Calculated properties

Compound, Symmetry, System, Method, Computed largest spacing between adjacent energy levels near the Fermi level [eV], Computed ε(lowest unoccupied) − ε(highest occupied) [eV], lab value
RbCu2VS4, Ama2, "Cl(S) (next to 2 Cu and 1 V), 1 out of 16", r2SCAN, 0.536, 0.536, undoped RbCu2VS4 (Ama2): band gap = 1.45 eV (optical measurement)